First-principles data

When the (010) surface of yttrium niobium oxide YNbO4 (P2/c) (10.8 Å film) is calculated with DFT (PBEsol), the average nearest-neighbor distance is 1.929 Å, the film thickness measured between the outermost atomic centers is 10.05 Å and the minimum atomic pair distance r_min is 1.834 Å.
We ran DFT (PBEsol) on Mg2Zn2STe3(010) (Cm) (10.6 Å film) and found that its IP is 5.5 eV.
We ran DFT (PBE) on the (101) surface of strontium nickel arsenide SrNi2As2 (I4/mmm) (3.9 Å film) (remark: doubtful: the gap is so narrow that the bands may be crossed or inverted) and found that its calculated smallest direct gap is 0.396 eV.
We ran DFT (PBE) on Bi incorporated on the Mg sublattice (next to 2 P and 2 Se) in Mg4P2Se (P4/mmm) (1 in 16) and found that its substitutional energy is 0.8 eV.
We ran DFT (PBEsol) on Be3ZnS2Se2(11-20) (R3m) (3.6 Å film) and found that its γ_surf is 0.4 J/m^2.
We ran PET-OMat-S (machine-learned potential) on a neutral Ge-on-C antisite in Si4Ge3C (P-43m) (64-atom cell, from the pure elements) and found that its defect formation enthalpy ΔHf is -1.4 eV.
We ran DFT (PBEsol) on ordered Si0.5Ge0.5 (C2/c) and found that its average volume per atom is 21 Å3/atom.
When a neutral vacancy on the Bi sublattice (site 2 of 2) in silver bismuth oxide Ag2BiO3 (Pc) (24-atom cell, from the pure elements) is calculated with MACE-MPA-0 (machine-learned potential), the defect formation enthalpy ΔHf is 4.7 eV.
We ran DFT-LDA on a neutral Tl vacancy in a sheet of Tl2O (36-atom cell, O-rich) (remark: doubtful: it includes the strain energy of another functional's geometry) and found that its defect formation enthalpy ΔHf is 0.5 eV.
We ran DFT (PBEsol) on a neutral Pd-on-Fe antisite in iron palladium silicide FePdSi4 (R-3m) (24-atom cell, from the pure elements) and found that its defect formation enthalpy ΔHf is 0.7 eV.
When Fe incorporated on the Ni sublattice (next to 1 Au, 3 Cu, 6 Ni and 4 Sn) in Ni4AuCuSn2 intermetallic (R-3m) (25% Fe) is calculated with DFT-LDA, the N(E) within ~0.4 eV of EF is 0.763 states/eV per atom, the electron spin polarization in an energy window around EF is -36.17 %, the total spin magnetic moment of the cell is 2.122 μB and the maximum site-projected spin moment is 1.989 μB.
When LaNi4Pt (Cmmm) is calculated with r2SCAN meta-GGA (remark: doubtful: it includes the strain energy of another functional's geometry), the ΔHf is -0.5 eV/atom.
We ran r2SCAN meta-GGA on In3GaAlP5 (R3m) and found that its average volume per atom is 24 Å3/atom.
When zinc-blende GaN (F-43m) is calculated with HSE06@PBE, the calculated smallest direct gap is 3.011 eV. Measurements on it find a band gap of 3.3 eV (zincblende, direct).
We ran r2SCAN meta-GGA on CrMoCN(11-20) (P-6m2) (4.2 Å film) (remark: doubtful) and found that its γ_surf is 3.0 J/m^2.
We ran revPBE on the (010) surface of lutetium tantalum oxide LuTaO4 (Pc) (15.1 Å film) and found that its electron affinity χ is 3.3 eV.
We ran DFT-LDA on a sheet of ZrSnSe4 (P2/m) (1 layer) and found that its ΔHf is -0.7 eV/atom.
When the (101) surface of cobalt nickel silicide CoNiSi4 (P4/mmm) (12.4 Å film) is calculated with DFT (PBE), the average nearest-neighbor distance is 2.305 Å, the film thickness measured between the outermost atomic centers is 10.70 Å and the minimum atomic pair distance r_min is 2.275 Å.
We ran GFN1-xTB (tight binding) on GeSi11 (P-4m2) and found that its polycrystalline shear modulus in the Voigt-Reuss-Hill approximation is 45.61 GPa, its Young's modulus (Voigt–Reuss–Hill average) is 115.7 GPa, its C11 is 151.0 GPa and its C12 is 37.71 GPa.
We ran PW91 on a sheet of Hf2ZrSe6 and found that its electron affinity χ is 5.1 eV.
We ran DFT (PBE) on the (0001) surface of europium cadmium arsenide EuCd2As2 (P-3m1) (21.8 Å film) and found that its average nearest-neighbor distance is 2.806 Å, its film thickness measured between the outermost atomic centers is 19.38 Å and its minimum atomic pair distance r_min is 2.668 Å.
When FeCoNi intermetallic (P3m1) is calculated with DFT-LDA, the total magnetic moment per atom is 1.5 μ_B/atom. In the lab, Fe0.3333Co0.3333Ni0.3333 (alloy, Fm-3m) shows a saturation moment per atom of 1.7 μB (5 K, SQUID magnetometry).
When the chromium fluoride CrF2 (P21/c) is calculated with PBE+U, the maximum site-projected spin moment is 3.789 μB. In the lab, it shows an ordered moment of 3.6 μB (for Cr, give or take 0.2, at 1.9 K, by neutron diffraction, on a powder).
We ran DFT (PBE) on TiTaNi4 intermetallic (F-43m) and found that its a-axis length is 6.737 Å.